First-principles data

[DFT (PBEsol)] NiAs-type CrSb (P63/mmc): formation enthalpy = 0.15 eV per atom; vs expt.: formation enthalpy -6 kJ/mol (give or take 0.028, at 298 K, by direct synthesis calorimetry)
[PET-OMAD-S+D3(BJ) (machine-learned potential)] CdInGaSe4 (I-4): formation enthalpy = -0.52 eV per atom
[PET-OMat-S (machine-learned potential)] D022 VNi3, (100) surface, d_slab = 3.5 Å: surface energy γ = 2.62 J/m²
[MS2] PbSiGe2 (R3m): average DOS within approximately ±0.2 eV of the Fermi level = 0.112 states/eV per atom
[DFT (PBE)] MgCd3, thin film exposing the (0001) face, thickness ≈ 10 Å: work function = 3.98 eV
[r²SCAN+rVV10] CdNiCl4 (C2/m), 2D slab, 1-layer: ionization potential = 7.79 eV
[DFT (PBE)] PtNiGeSi (Pmn21), (100) surface, d_slab = 7.0 Å: work function = 4.75 eV
[DFT (PBE)] La7Ni3 (P63mc), Pd replacing Ni (PdNi), dopant: Pd, 8.33%: a-axis lattice constant = 10.12 Å, c-axis lattice parameter = 6.500 Å, average distance from the dopant site to its 6 nearest neighbors = 3.024 Å, ΔV/V (per-atom volumes) = 0.677 %
[AM05] ditantalum pentoxide (Cmmm), (010) surface, d_slab = 6.6 Å: ionization potential = 5.30 eV
[SevenNet-0 (machine-learned potential)] ZrTi2N3 (P-3m1), neutral vacant Zr site (VZr), 24-atom host supercell, chemical potentials taken from the elemental phases: energy of formation = 2.92 eV
[optB88-vdW] elemental barium (Im-3m), Cs on a lattice site (CsBa), 1/32 substitution (remark: doubtful: it includes the strain energy of another functional's geometry): ΔE_sub = 0.63 eV
[r²SCAN+D3(BJ)-ATM] WGeSi (I4mm), (110) surface, 13.9 Å film: density of states at the Fermi level = 0.534 states/eV per atom
[DFT (PBEsol)] Mo2ZrTi2N5 (C2/m): V/N = 10.1 A^3/atom
[MACE-MPA-0 (machine-learned potential)] ZnMn2Se4 (I41/amd), neutral vacant Zn site (VZn), 28-atom host supercell, chemical potentials taken from the elemental phases: energy of formation = 0.88 eV
[DFT (r2SCAN)] Li3Pb (Fm-3m), neutral vacant Pb site (VPb), supercell of 32 atoms: average DOS within approximately ±0.4 eV of the Fermi level = 0.311 states/eV per atom
[DFT (PBEsol)] NbPt2Si3 (Pmc21), Ge replacing Si (GeSi) (next to 1 Nb, 5 Pt and 2 Si), 1/12 substitution: ΔE_sub = 0.46 eV